DFT results

MACE-MPA-0 (machine-learned potential) predicts that Sr2CdO2Br2 (space group C2/m) has a V/N of 24.1 Å³/atom. DFT-HSE06 predicts that ordered Sr0.25Ba0.75S (space group P4/mmm) has an E_form of -2.28 eV/atom. DFT-r2SCAN predicts that Ca3MgPSbI2 (space group Pm) has a reciprocal of the direction-averaged inverse hole effective mass of 0.549 m0. DFT-r2SCAN gives Pb4ZnTeSe4 (space group I4/m) a wavenumber of the lowest-lying optical phonon at the Brillouin zone centre (negative if imaginary) of -82.92 1/cm. PET-OMAD-S (machine-learned potential) predicts that Sc2In3Ga3N8 (space group P3m1) has a V/N of 13.6 Å³/atom. PET-OMAD-S (machine-learned potential) gives AuGa2AlAs4 (space group I-42m) a stiffness matrix element C44 of 24.06 GPa, an isotropic Poisson ratio (VRH) of 0.394, a polycrystalline longitudinal sound velocity of 3.840 km s⁻¹, a transverse wave speed cT in a polycrystalline solid of 1.603 km s⁻¹ and a Debye temperature from elastic constants of 190.0 K. PET-OMAD-S (machine-learned potential) predicts that Sn3PbTe4 (space group Pm-3m) has a transverse wave speed cT in a polycrystalline solid of 1.740 km s⁻¹ and a Debye temperature from elastic constants of 182.5 K. PET-OMat-S (machine-learned potential) gives Sc2NiAs (space group Amm2) an incompressibility of 103 GPa. DFT-PBEsol gives TaRu2Co (space group P4/mmm) an electronic DOS in a window of about ±0.2 eV centered on the Fermi energy of 1.091 states/eV per atom, a Fermi-surface average of vF of 3.954 10⁵ m/s, a GH of 138.8 GPa, a VRH Young's modulus of 359.6 GPa, a stiffness matrix element C11 of 408.1 GPa and a stiffness matrix element C12 of 223.3 GPa. DFT-r2SCAN predicts that Lu2WMo (space group P4mm) has a phonon contribution to the basal-plane electrical resistivity at 300 K of 20.06 micro-ohm cm, an e-ph resistivity at 300 K (I ∥ c) of 34.53 micro-ohm cm, an electron-phonon coupling strength λ of 0.409 and a 300 K electron mean free path of 5.862 nm. SevenNet-l3i5 (machine-learned potential) gives zirconium orthogermanate (space group Cmmm) (remark: without LO-TO splitting) a highest Γ-point phonon frequency of 740 1/cm. In experiments on ZrGeO4 (I41/a), the highest zone-centre phonon is 802 cm⁻¹ (powder, Raman spectroscopy). DFT-PBEsol gives Y2HfInN (space group P4/mmm) (remark: without LO-TO splitting) a highest Γ-point phonon frequency of 472 1/cm. DFT-PBEsol predicts that Sc2In2AlN5 (space group R-3m) has a wavenumber of the lowest-lying optical phonon at the Brillouin zone centre (negative if imaginary) of 94.43 1/cm, a one-third of the trace of the high-frequency dielectric tensor of 8.898, an average lattice thermal conductivity at 300 K of 8.179 W m-1 K-1, a κL (⊥ c, 300 K) of 9.169 W m-1 K-1, a lattice thermal conductivity κL along c at 300 K of 6.199 W m-1 K-1 and a directionally averaged lattice thermal conductivity at 300 K without isotope scattering of 8.185 W m-1 K-1. DFT-r2SCAN predicts that LaZn2GaGe (space group Imm2) has an electron-phonon coupling strength λ of 0.369 and a 300 K electron mean free path of 8.108 nm. DFT-HSE06 predicts that Pd2AuAl3 (space group P4/mmm) has a calculated bandgap energy of 0.00 eV. DFT-PBEsol gives V2CuAl (space group P4/mmm) a resistivity ρ at 300 K of 21.2 micro-ohm cm. PET-MAD-S 1.6 (machine-learned potential) gives SrSnSe2 (space group Cm) (remark: without LO-TO splitting) a highest Γ-point phonon frequency of 157 1/cm. DFT-PBEsol predicts that ZnGa2SiAs4 (space group I-42m) (+2% biaxial strain in the (100) plane, other dimensions held) (remark: without LO-TO splitting) has a highest Γ-point phonon frequency of 360 1/cm. DFT-r2SCAN predicts that yttrium monoaluminate (space group Pmc21) has a V/N of 10.9 Å³/atom. Experiment gives YAlO3 (P63/mmc) a volume of 12.34 Å³/atom (diffraction). DFT-PBEsol gives KAgHfF6 (space group P312) an incompressibility of 22 GPa. DFT-r2SCAN gives V2In2N (space group R-3m) a density of 7.301 g/cm3, an average nearest-neighbor distance of 2.337 Å, a lattice parameter a of 3.158 Å, a lattice parameter c of 27.30 Å and an average V-site bond length (3 nearest neighbors) of 2.016 Å. PET-OMat-S (machine-learned potential) gives Pr2AlNiO6 (space group R-3) (remark: doubtful: the cell and its end members may not have kept one structure) a formation energy referenced to the R-3c phases of PrNiO3 and PrAlO3 of 34.63 meV/atom. DFT-r2SCAN gives CoNiZnGa (space group I-4m2) an E_form of -0.21 eV/atom. HISS gives NbCu (space group P4/mmm) a wavenumber of the lowest-lying optical phonon at the Brillouin zone centre (negative if imaginary) of 187.6 1/cm. PBEsol+DMFT gives VMnAl2 (space group Imm2) a calculated bandgap energy of 0.30 eV. MACE-MPA-0 (machine-learned potential) gives 2H-tantalum(IV) telluride (space group P63/mmc) (remark: doubtful: it includes the strain energy of another functional's geometry) an E_form of -0.38 eV/atom. WC predicts that Rb4Li4Te3Se (space group I4mm) (remark: doubtful: it includes the strain energy of another functional's geometry) has a formation energy referenced to the P4/nmm phases of RbLiTe and RbLiSe of 7.572 meV/atom. DFT-r2SCAN predicts that Be2Cd2SeS3 (space group Pm) has a wavenumber of the lowest-lying optical phonon at the Brillouin zone centre (negative if imaginary) of 50.08 1/cm, a one-third of the trace of the high-frequency dielectric tensor of 5.508 and a mean long-wavelength refractive index of 2.347. PET-OMAD-S (machine-learned potential) predicts that Cd2MgSTe2 (space group Cm) has a GH of 13.91 GPa, a VRH Young's modulus of 37.70 GPa, an isotropic Poisson ratio (VRH) of 0.355, a polycrystalline longitudinal sound velocity of 3.552 km s⁻¹, a transverse wave speed cT in a polycrystalline solid of 1.685 km s⁻¹ and a Debye temperature from elastic constants of 181.0 K. DSH predicts that BaSrPI (space group R3m) has a calculated bandgap energy of 2.75 eV. r²SCAN+D3(BJ) predicts that BaSrS2O8 (space group R-3) has a reciprocal of the direction-averaged inverse hole effective mass of 2.349 m0. SCAN+rVV10 gives MgSc2Cu (space group P4/mmm) a V/N of 20.1 Å³/atom.